{"compound": "GeSi7", "space_group": "Cm", "system": "initial space group Cm", "method": "GFN1-xTB (tight binding)", "E − E(P1) [meV/atom]": -0.07}
{"compound": "β-tin Si", "space_group": "I4_1/amd", "method": "rSCAN", "calculated bandgap [eV]": 0.0, "experiment": "Si (diamond cubic, Fd-3m): band gap = 1.12 eV (300 K, absorptance spectroscopy with Tauc analysis)"}
{"compound": "cubic perovskite TiPbO3", "system": "external pressure of 3 GPa", "method": "PBE", "minimum optical phonon frequency ω_min at the Γ point (imaginary modes negative) [cm⁻¹]": -161.9, "average high-frequency dielectric constant": 8.507, "polarization-averaged long-wavelength refractive index": 2.917, "optical anisotropy Δn (ne − no)": 0.000, "experiment": "TiPbO3 (P4mm) at ambient pressure: electronic permittivity = 7 (300 K); TiPbO3 (tetragonal, P4mm) at ambient pressure: refractive index = 2.75 (at 589 nm)"}
{"compound": "CdCl2-type NiCl2", "space_group": "R-3m", "method": "rVV10", "G_VRH [GPa]": 16.30, "VRH-averaged elastic modulus E [GPa]": 41.88, "elastic stiffness constant C11 [GPa]": 96.00, "elastic stiffness constant C12 [GPa]": 29.30, "elastic stiffness constant C13 [GPa]": 12.40, "elastic stiffness constant C33 [GPa]": 34.51}
{"compound": "NiAgK2F6", "space_group": "Fm-3m", "method": "PBE+U", "net magnetic moment μ [μB/atom]": 0.1}
{"compound": "Al2MgO4", "space_group": "Imma", "method": "PET-OMat-S (machine-learned potential)", "average volume per atom [Å^3/atom]": 10, "experiment": "Al2MgO4 (Fd-3m): volume = 9.87 Å³/atom (diffraction)"}
{"compound": "Cd3SeTe2", "space_group": "P-3m1", "system": "external pressure of 3 GPa", "method": "PBE", "remark": "doubtful", "D(E) averaged from about 0.2 eV below to about 0.2 eV above EF [states/eV per atom]": 0.336}
{"compound": "B2NP", "space_group": "Pmm2", "system": "external pressure of 0.5 GPa", "method": "mBJ", "electron effective mass [m0]": 0.83}
{"compound": "CsRbCl2", "space_group": "P4/mmm", "method": "PBE", "electron effective mass [m0]": 0.39}
{"compound": "CuCaOS", "space_group": "Pmmm", "method": "PBE", "formation energy per atom [eV per atom]": -1.2}
{"compound": "MgZnGaAl3O8", "space_group": "R3m", "system": "-0.8% biaxial strain in the (0001) plane", "method": "HSE06@PBE", "calculated bandgap [eV]": 5.9}
{"compound": "R8 Ge", "space_group": "R-3", "system": "biaxially strained by +2% in the (0001) plane", "method": "PBEsol", "remark": "doubtful", "D(E) averaged from about 0.2 eV below to about 0.2 eV above EF [states/eV per atom]": 0.158}